formula & symmetry & case & functional & V/N [Å³/atom] & expt. \\
\hline
TiRuO$_{4}$ & P2$_{1}$/c & (010)-plane biaxial strain: +1% & MACE-MPA-0 (machine-learned potential) & 10.1 & - \\
Ge$_{2}$ZrHfO$_{6}$ & P4/mmm & - & SevenNet-l3i5 (machine-learned potential) & 13.9 & - \\
Ga$_{3}$Al$_{4}$PAs$_{6}$ & Cm & (100)-plane biaxial strain: -1% & PET-MAD-S 1.6 (machine-learned potential) & 22.2 & - \\
Ba$_{2}$TiSnO$_{6}$ & Pmm2 & - & MACE-MPA-0 (machine-learned potential) & 14.0 & - \\
TaRu$_{3}$ & R-3m & - & PET-OMat-S (machine-learned potential) & 14.8 & - \\
Ta$_{5}$TiC$_{3}$Si$_{3}$ & Cm & (001)-plane biaxial strain: -1.5% & PET-OMAD-S (machine-learned potential) & 13.4 & - \\
CsSnBr2I & Amm2 & +1% uniaxial strain along [001] & DFT-PBEsol & 41.1 & - \\
gallium(III) nitride (GaN) & - & - & DFT-PBE & 11.9 & volume = 11.52 Å³/atom (diffraction) \\
Ga2SbCl & P-6m2 & - & rev-vdW-DF2 & 28.6 & - \\
MoSeTe & P-3m1 & (0001)-plane biaxial strain: +2% & PBE+D3(BJ) & 22.6 & - \\
Y$_{3}$FeB$_{7}$ & Cmcm & - & DFT-PBEsol & 11.1 & volume = 11.59 Å³/atom (diffraction) \\
Al$_{3}$P$_{2}$As & P3m1 & under uniaxial strain of +0.5% in the [0001] direction & PBE+D3(BJ) & 21.1 & - \\
zinc-blende ZnSe & F-43m & - & PET-MAD-S 1.6 (machine-learned potential) & 22.7 & volume = 22.76 Å³/atom (diffraction) \\
ScGaP$_{2}$O$_{8}$ & P-4 & - & MACE-MPA-0 (machine-learned potential) & 18.0 & - \\
zirconium mononitride (ZrN) & P-6m2 & - & LAK & 12.7 & ZrN (Fm-3m): volume = 11.99 Å³/atom (diffraction) \\
Pb5C4Ge & R3m & at 2 GPa & DFT-PBEsol & 20.2 & - \\
HgZnSSe & R3m & - & DFT-PBE & 25.4 & - \\
ordered Si$_{0.5}$Ge$_{0.5}$ & P6$_{3}$/mmc & - & DFT-r2SCAN & 17.8 & - \\
dhcp gold & - & under uniaxial strain of -0.75% in the [0001] direction & PET-MAD-S 1.6 (machine-learned potential) & 17.8 & unstrained Au (Fm-3m): volume = 16.88 Å³/atom (293 K, diffraction) \\
InGa5N6 & Cm & - & DFT-PBE & 12.4 & - \\
VSnPtSe$_{6}$ & P3m1 & under uniaxial strain of +1% in the [11-20] direction & rev-vdW-DF2 & 22.6 & - \\
GaAlAsSb & P3m1 & - & PBE+D3 & 26.6 & - \\
SrPbSn$_{2}$O$_{6}$ & P4/mmm & - & DFT-PBE & 14.3 & - \\
Ta & Im-3m & -1% biaxial strain in the (001) plane & spline MEAM (force field) & 18.2 & unstrained Ta (Im-3m): volume = 18.01 Å³/atom (diffraction) \\